DFT results

Within DFT (PBEsol), a neutral Sn vacancy defect (next to 2 S and 4 Se) in a sheet of SSeSn (27-atom cell) (remark: doubtful) is found to have a valence band maximum below the vacuum level of 5.89 eV.

The (11-20) surface of wurtzite BeO (space group P63mc) (10.8 Å film) was studied in PW91, where its valence band maximum below the vacuum level equals 7.39 eV.

Within r2SCAN meta-GGA, the (11-20) surface of Pb5SSe2Te2 (space group R3m) (4.4 Å film) is found to have a valence band maximum below the vacuum level of 4.98 eV.

The (010) facet of ordered CuCl₀.₅I₀.₅ (space group Pmc2₁) (7.0 Å film) was studied in PBE+D3(BJ), where its valence band maximum below the vacuum level equals 4.38 eV.

Experimentally, GaSe (P-6m2) has an ionisation energy of 5.4 eV (ultraviolet photoemission in ultrahigh vacuum). A sheet of GaSe (space group P-6m2) (4 layers) was studied in HSE06@PBE, where its valence band maximum below the vacuum level equals 5.56 eV.

Within revPBE, the (010) facet of double perovskite La₂MgO₆Ti (11.1 Å film) is found to have a valence band maximum below the vacuum level of 5.50 eV.

The (010) facet of lanthanum yttriate (space group P2₁/m) (3.8 Å film) was studied in DFT-LDA, where its valence band maximum below the vacuum level equals 4.95 eV.

As measured, AlN (P63mc) has an ionisation energy of 9.5 eV (air-exposed epitaxial film, unchanged after sputter and anneal, synchrotron ARUPS). The (110) surface of AlN (space group Fm-3m) (7.2 Å film) was studied in DFT (PBE), where its valence band maximum below the vacuum level equals 4.41 eV.

Within DFT-LDA, an isolated sheet of tungsten sulfide selenide (remark: doubtful) is found to have a valence band maximum below the vacuum level of 5.48 eV.

Within r2SCAN meta-GGA, the (111) facet of cubic diamond (carbon) (12.4 Å film, hydrogen-capped) is found to have a valence band maximum below the vacuum level of 3.54 eV.

The (0001) facet of yttrium sesquioxide (space group R-3c) (7.6 Å film) was studied in DFT (PBE), where its valence band maximum below the vacuum level equals 3.99 eV.

Within HSE06 hybrid DFT, a neutral S vacancy in a sheet of WS2 (36-atom cell) is found to have a valence band maximum below the vacuum level of 6.14 eV.